DFT results

Formula; Space group; System; Theory; Remark; Result; experiment
intermetallic Ti2AlSn; P4/mmm; Mo replacing Ti (MoTi), 1 out of 16; OFR2; -; density of states N(E) averaged over approximately E_F ± 0.4 eV 0.713 states/eV per atom; -
Zr2InN (zirconium indium nitride); -; (11-20) film, ~10 Å thick, indexed on the ordered crystal's axes; SG4; -; WF 3.24 eV; -
intermetallic Au2AgZn(110) slab; P4/mmm; 10.4 Å thin film; WC; doubtful; density of states N(E) averaged over approximately E_F ± 0.2 eV 0.224 states/eV per atom; -
Sn3SeTe2(11-20) slab; P-3m1; 8.7 Å thin film; revTPSS; -; conduction band minimum below the vacuum level 3.87 eV; -
Sc6OsTe2 (scandium osmium telluride); P-62m; I replacing Te (ITe), 1 out of 6; r²SCAN; -; density of states N(E) averaged over approximately E_F ± 0.4 eV 0.846 states/eV per atom; -
HfAgCuIn; F-43m; (110) surface, 13.8 Å film; HSE; -; calculated E_gap 0.00 eV; -
intermetallic Ca2PtAl3; R-3m; neutral C at an interstitial site (C(i)), 24-atom supercell; optB86b-vdW; -; density of states N(E) averaged over approximately E_F ± 0.4 eV 0.451 states/eV per atom; -
Ba2TaAs3 (barium tantalum arsenide); Cmcm; (100) slab, 12.8 Å thin film; HSE; doubtful: it includes the strain energy of another functional's geometry; surface formation energy 0.56 J m-2; -
W2MoSe2Te4; P-6m2; neutral Se vacancy, 36-atom cell; HISS; doubtful: the moment doesn't fit the electron count, so bands are partly filled on this k-mesh; "calculated E_LUMO − E_HOMO 0.000 eV; total magnetization of the cell 1 μB; maximum atom-resolved spin moment 1.045 μB"; -
TiVCrMn; F-43m; (110) surface, 6.2 Å film; GGA-PBEsol; doubtful; surface formation energy 2.98 J m-2; -
intermetallic IrCoNiAl3; Amm2; neutral Al-site vacancy (VAl) (next to 6 Al, 2 Co, 2 Ir and 4 Ni), supercell size: 24 atoms, reference: pure elements; GGA-PBEsol; -; formation enthalpy 2.73 eV; -
CaSnN2; R-3m; neutral Ca-on-Sn antisite, 28-atom cell; HSE; -; "calculated maximum gap around the Fermi energy 2.495 eV; calculated E_LUMO − E_HOMO 0.000 eV; total magnetization of the cell 2 μB; maximum atom-resolved spin moment 0.199 μB"; undoped CaSnN2 (R-3m): band gap = 2.3 eV (UV-vis diffuse reflectance)
SrAuP (strontium gold phosphide); P2_13; (110) slab, 9.3 Å thin film; r²SCAN; -; conduction band minimum below the vacuum level 1.84 eV; -
ordered NbAs0.25P0.75; Pm; Ge replacing As (GeAs) (site 2 of 2), 1 out of 4; HSE; doubtful: the cell isn't fully relaxed; calculated E_LUMO − E_HOMO 0.000 eV; -
PtSi3As2; P1; Ge replacing Si (GeSi) (site 1 of 6), 1 out of 18; PET-OMat-S (machine-learned potential); -; substitution energy E_sub 0.19 eV; -
zinc metasilicate(100) slab; Pnma; 9.8 Å thin film; rigid-ion Morse (force field); -; surface formation energy 1.60 J m-2; -
Ti2MnPt2PdAl2; P-4m2; neutral Pt-on-Pd antisite (PtPd), 32-atom supercell; optB88-vdW; -; density of states N(E) averaged over approximately E_F ± 0.4 eV 0.547 states/eV per atom; -
intermetallic RhPd8(110) slab; I4/mmm; 11.6 Å thin film; WC; doubtful: it includes the strain energy of another functional's geometry; surface formation energy 1.95 J m-2; -
Nb5Te4; I4/m; (110) surface, 14.5 Å film; r²SCAN+SOC; -; WF 3.84 eV; -
Ba2SrReO6 (barium strontium rhenium oxide); C2/m; (010) slab, 8.9 Å thin film; r²SCAN; -; surface formation energy 0.98 J m-2; -
La2AuP2O(110) slab; C2/m; 11.9 Å thin film; GGA-PBEsol; -; ionisation energy 2.93 eV; -
dilead trioxide; R-3; -; PET-OMAD-S (machine-learned potential); -; mean atomic volume 16.4 Å³/atom; Pb2O3 (P21/c): volume = 15.28 Å³/atom (diffraction)
intermetallic PtNi4(110) slab; I4/m; 8.0 Å thin film; rMS-RPBEl; -; "density of states N(E) averaged over approximately E_F ± 0.2 eV 1.154 states/eV per atom; electron spin polarization in an energy window around E_F -65.91 %; maximum atom-resolved spin moment 0.998 μB"; -
Ta2VO6 (tantalum vanadium oxide); C2/m; (010) slab, 5.6 Å thin film; HSE; -; ionisation energy 3.77 eV; -
CsAuTe; Pmma; (001) surface, 21.8 Å film; HSE; -; surface formation energy 0.07 J m-2; -
In2GaAl3Sb6 (indium gallium aluminum antimonide); P-4m2; -; HLE16; -; "calculated maximum gap around the Fermi energy 0.475 eV; calculated E_LUMO − E_HOMO 0.475 eV"; -
Ba2NiSbO6; I4/mmm; -; PBEsol+DMFT; -; "largest lasting magnetic moment of any d shell in the paramagnetic regime 0.712 μB; highest instantaneous on-site magnetic moment of the d electrons 1.413 μB"; -
aluminum orthoniobate; F-43m; F replacing O (FO), 1 out of 16; r²SCAN; -; "a-axis lattice constant 8.312 Å; average nearest-neighbor distance at the 2-coordinate dopant site 1.915 Å; ΔV/V (per-atom volumes) 1.415 %"; -
tin sesquiselenide; R-3c; -; GGA-PBEsol; -; mean atomic volume 27.4 Å³/atom; -
YRh2Zn2; P4/mbm; (100) surface, 10.8 Å film; GGA-PBEsol; -; surface formation energy 1.97 J m-2; -
InGa2AsSb2; Pm; Ge replacing As (GeAs) (next to 4 Ga), 1 out of 4; SOGGA11; -; calculated E_LUMO − E_HOMO 0.000 eV; -
Cu6SnO8 (copper tin oxide); Fm-3m; neutral Sn-on-Cu antisite (SnCu), supercell size: 30 atoms, reference: pure elements; r²SCAN; -; formation enthalpy -0.48 eV; -